Computed values

Ca2AgInTe4(101) surface in #121
functional: r²SCAN+rVV10
surface energy: 0.40 J m⁻²

monoclinic yttrium oxyhydroxide(001) surface
functional: r²SCAN+rVV10
CBM depth below vacuum (semi-local functional): 0.14 eV
IE (semilocal DFT): 4.87 eV

TbNiP2 in #119
functional: r2SCAN
remark: 4f moments left out
net magnetic moment μ: 0.00 μ_B/atom

GdCu9In2 in #127
functional: r2SCAN
calculated E_gap: 0.00 eV

Ni4Si(110) surface in #87, treated as non-magnetic
functional: r2SCAN
surface energy: 2.45 J m⁻²

YAl3N4 in #8
functional: r²SCAN, at 300 K
conduction-band density of states effective mass: 0.29 m_0
hole DOS mass: 6.25 m_0

copper(II) molybdate-III
functional: r²SCAN+U
net magnetic moment μ: 0.00 μ_B/atom

UCu4Si2 in #65
functional: r2SCAN
volume per atom: 14.6 Å3/atom

RbLuO2 in R-3m
functional: HSE06
enthalpy of formation: -2.74 eV/atom

LiZnN in F-43m
functional: r²SCAN+rVV10
volume per atom: 9.5 Å3/atom
expt.: volume = 9.67 Å³/atom (diffraction)

BiScO4 in #13
functional: HSEsol
calculated min. direct gap: 2.92 eV
calculated E_g^SOC: 2.94 eV
density ρ: 7.21 g/cm^3
energy relative to competing phases: 32 meV atom⁻¹

scheelite hafnium germanate
functional: r²SCAN+rVV10
enthalpy of formation: -2.90 eV/atom

V2GeC(0001) surface in #194
functional: r2SCAN
surface energy: 2.17 J m⁻²

Pr2CuGa3 in #156
functional: PBEsol
remark: 4f moments left out
net magnetic moment μ: 0.00 μ_B/atom

Hf3GeO8 in I-42m
functional: HSE06
calculated min. direct gap: 6.56 eV

Sr4Zn3Ge(001) surface in #25
functional: r2SCAN
remark: on the second side of (001), next to Sr and Zn, at a higher saddle than the lowest, with the bond at 1.37 Å
r2SCAN saddle-point energy for N2 dissociation: 0.454 eV